With DFT-PBE, we obtain for B1 silver fluoride ((110) biaxial strain, ε = +0.5%) (remark: doubtful) a density of states within about 0.2 eV of the Fermi level of 0.182 states/eV per atom. With PET-OMAD-S (machine-learned potential), we obtain for PbSe5Sn4 in I4/mmm (+1.2% uniaxial strain parallel to [100]) a volume of 26.8 Å³/atom. When Fe0.5Ni0.5 (alloy, Fm-3m) is measured, the saturation moment per atom is 1.65 μB (magnetisation). With DFT-PBEsol, we obtain for FeNi in R-3m a magnetic moment of 1.57 μB/atom. With DFT-PBE, we obtain for O6PbSrTi2 in Fm-3m (-1.5% uniaxial strain parallel to [111]) an electron effective mass of 0.63 m_e. Calculations on AsClI2Sb2 in Pmc2_1 with DFT (LDA) yield a calculated smallest direct gap of 0.657 eV. With DFT-r2SCAN, we obtain for Li2O6WZr in R3 (remark: doubtful) an electron effective mass of 1.26 m_e. Calculations on Cu3Au-type Pt3Sc with DFT-r2SCAN yield a bulk modulus of 219 GPa. Calculations on B2Ba2HgO6 in R-3m (7.5 GPa) with PBE0@PBE yield a calculated band gap of 4.21 eV.